DFT results

TiHf2C2N [I4mm], -4.5% uniaxial strain along [110], other dimensions held by GGA-PBE → calculated VBM–CBM gap 0.00 eV
KScHf2O6 [Amm2] by r²SCAN → V/N 13.6 Å^3/atom
1T-hafnium disulphide, -1% axial strain in the [112̄0] direction by DFT-LDA → strain energy per atom 1.183 meV atom⁻¹, stress along the uniaxial loading direction (positive for tension) -1.504 GPa
magnesium zinc oxide MgZnO₂ [No. 156], biaxially strained by -3% in the (101̄0) plane by r²SCAN → calculated VBM–CBM gap 3.15 eV; vs observed: MgZnO2 (alloy, P63mc): band gap = 4.5 eV (film)
titania [No. 137] by rSCAN → calculated VBM–CBM gap 2.83 eV; vs observed: TiO2 (TiO2(B)): band gap = 3.0 eV (n-type)
strontium disilicide [No. 166] by GGA-PBEsol (remark: without LO-TO splitting) → highest optical phonon frequency at Γ 402 cm⁻¹
titanium niobium vanadium nitride Ti₂NbVN₄ [No. 12] by PET-MAD-S 1.6 (machine-learned potential) → V/N 9.6 Å^3/atom
CaMnSSe [R3m] by GGA-PBEsol (remark: not the ground state) → ΔHf -1.21 eV/atom
Ge6SiC5 [Cm], at 4 GPa by DFT-LDA → electronic density of states near the Fermi level (within about 0.4 eV) 0.196 states/eV per atom
L10 iron platinum, biaxially strained by +1% in the (001) plane by SevenNet-0 (machine-learned potential) → minimum optical phonon frequency ω_min at the Γ point (imaginary modes negative) 100.7 cm⁻¹
sodium copper oxide Na₃Cu₅O₄ [No. 8] by GGA-PBEsol → ΔHf -0.76 eV/atom
Mg-Al compound Mg₅Al₃ [No. 5] by GGA-PBEsol → calculated VBM–CBM gap 0.00 eV